Simulation summary

Formula, Space group, System, Method, Remark, Result, observed
ordered K₀.₅Li₀.₅Se, P6₃/mmc, -, SevenNet-0 (machine-learned potential), doubtful: the cell is unstable against strain in DFT, elastic stiffness c11 29.74 GPa; elastic stiffness c12 14.99 GPa; elastic stiffness c13 13.59 GPa; elastic stiffness c33 36.30 GPa; elastic stiffness c44 -20.32 GPa, -
Hf2CSi, R-3m, at 2 GPa, PBE+rVV10L, -, density of states within about 0.2 eV of the Fermi energy 0.344 states/eV per atom, -
ordered Ga₀.₅Al₀.₅P₀.₇₅As₀.₂₅, Pm, (100)-plane biaxial strain: +2.4%, PBE+D3(BJ), -, volume per atom 21.8 Å^3/atom, -
PtSr₂O₂S₂, Imm2, +0.5% uniaxial strain parallel to [001], PBE, -, longest O bond length in the first coordination shell 2.103 Å; average strain perpendicular to the loading direction -0.105 %, -
GeBiInTe₄, I4̄m2, at 2 gigapascals, PBE, -, volume per atom 31.5 Å^3/atom, -
AlNa₂BC₂, P6̄m2, at 6 gigapascals, PBEsol, -, lowest zone-centre optic mode frequency (negative when imaginary) 132.4 cm^-1, -
In2PAs, R3m, -3% biaxial strain in the (0001) plane, PBEsol, -, cell length a 4.105 Å; lattice constant c 84.52 Å; theoretical density 5.422 g/cc; mean NN distance 2.544 Å; shortest P–X distance (X in the first shell) 2.528 Å; longest P bond length in the first coordination shell 2.543 Å, -
tetragonal lead titanate, -, -, rev-vdW-DF2, -, mh* (harmonic average over directions) 0.492 m₀; Voigt–Reuss–Hill shear modulus 47.83 GPa; aggregate Young's modulus Y (VRH) 119.8 GPa; elastic stiffness c11 244.4 GPa; elastic stiffness c12 102.0 GPa, "Young's modulus = 81 GPa (298 K), C11 = 235 GPa (single crystal, Brillouin scattering), C12 = 101 GPa (Brillouin scattering)"
NbSi₃C₂Ge₂, P3m1, -, rev-vdW-DF2, -, theoretical density 4.779 g/cc; mean NN distance 2.141 Å; cell length a 3.016 Å; lattice constant c 15.29 Å; mean first-shell distance ⟨R⟩ for the Nb site 2.113 Å, -
Li2LuBiS4, C2/m, -, revPBE, -, volume per atom 21.5 Å^3/atom, -
ordered Ga₁.₅Al₀.₅O₃, R3, -, RPBE, doubtful: it includes the strain energy of another functional's geometry, heat of formation -1.87 eV per atom, -
Hf3ZrCN3, R3m, -, PBEsol, -, calculated electronic band gap 0.00 eV, -
cadmium thioaluminate, I4̄, at 4 gigapascals, r2SCAN, -, calculated electronic band gap 3.71 eV, "CdAl2S4 (tetragonal, I-4) at ambient pressure: band gap = 4.2 eV (approximate)"
antifluorite lithium telluride, -, -, r2SCAN, -, theoretical density 3.422 g/cc; mean NN distance 2.814 Å; cell length a 6.500 Å; Li-site bond length averaged over the 4 nearest neighbours 2.814 Å, "density = 3.39 g/cm³ (fluorite, X-ray), a = 6.52 Å (anti-fluorite, 298 K)"
AgAu₂Si, P6̄m2, at 0.5 gigapascals, LDA, -, cell length a 3.796 Å; lattice constant c 17.39 Å; theoretical density 12.16 g/cc; mean NN distance 2.598 Å; Si-site bond length averaged over the 6 nearest neighbours 2.586 Å, -
Ga6PAs2Sb3, Pm, on the lattice of In6PAs2Sb3, RPBE, -, density of states within about 0.4 eV of the Fermi energy 0.077 states/eV per atom, -